Calculations on Cr2GaC in P6_3/mmc with rev-vdW-DF2 yield a single-crystal elastic constant C33 of 326 GPa, a single-crystal elastic constant C44 of 131 GPa and a single-crystal elastic constant C66 of 119 GPa. Calculations on CdI2-type NiTe2 with r2SCAN0 yield a heat of formation of -0.26 eV/atom. Measurements on NiTe2 (P-3m1) find a formation enthalpy of -0.304 eV/atom (298 K). Calculations on spinel CdCr2Se4 with PBEsol yield a P-wave velocity of 4.35 km s⁻¹, a shear sound velocity of 2.10 km s⁻¹ and a θ_D of 251 K. In the lab, it shows a Debye temperature of 360 K (spinel, 90 K). Calculations on rock-salt BaS in Fm-3m (using the r2SCAN-rVV10 relaxed structure) with LC-ωPBE yield a calculated band gap of 7.93 eV. When it is measured, the band gap is 3.8 eV (rock salt). With BEEF-vdW, we obtain for tetragonal Heusler Rh2FeSn an atomic volume of 15.5 Å^3/atom. With HSE06, we obtain for NaAlGe in P4/nmm a heat of formation of -0.22 eV/atom. Calculations on RbPSe6 in Pca21 (on the r2SCAN+rVV10 structure) with r2SCAN0 yield a calculated band gap of 3.50 eV. Calculations on β-FeB in Pnma with vdW-DF3-opt2 yield a bulk elastic modulus of 300 GPa. Experimentally, FeB (Pnma) has a bulk modulus of 248 GPa (powder, X-ray diffraction in a diamond anvil cell to 24 GPa). Calculations on Ba2BiInS5 in Cmc2_1 with PBEsol yield a heat of formation of -1.31 eV/atom. Calculations on CeNi2Al3 in P6/mmm with vdW-DF-cx yield an atomic volume of 16.0 Å^3/atom. Calculations on FeGe2 in I4/mcm with RPBE yield an atomic volume of 14.8 Å^3/atom. Calculations on α-Pt2Si with RPBE yield a heat of formation of -0.71 eV/atom. When it is measured, the formation enthalpy is -190 kJ/mol (298.15 K, calorimetry). Calculations on zinc-blende BAs with HSE06 (remark: without LO-TO splitting) yield a highest-frequency Γ mode without LO–TO splitting of 718 1/cm. As measured, BAs (F-43m) has a highest zone-centre phonon of 698 cm⁻¹ (zinc blende, single crystal, 294 K, Raman spectroscopy). Calculations on rock-salt LaS with PBEsol, harmonic, on the crystal relaxed again in that (remark: without LO-TO splitting) yield a highest-frequency Γ mode without LO–TO splitting of 268 1/cm. Calculations on CrB-type NbB with rev-vdW-DF2 yield an a of 3.297 angstrom, a lattice parameter b of 8.731 angstrom and a c of 3.163 angstrom. As measured, it has a = 3.298, b = 8.724, c = 3.166 Å (diffraction, on the paper's own axes). Calculations on cubic CdTe with LDA yield a zone-centre transverse optical phonon frequency of 148 1/cm. Experimentally, it has a zone-centre TO phonon of 143 cm⁻¹ (zincblende, single crystal, 300 K, far-infrared reflectivity).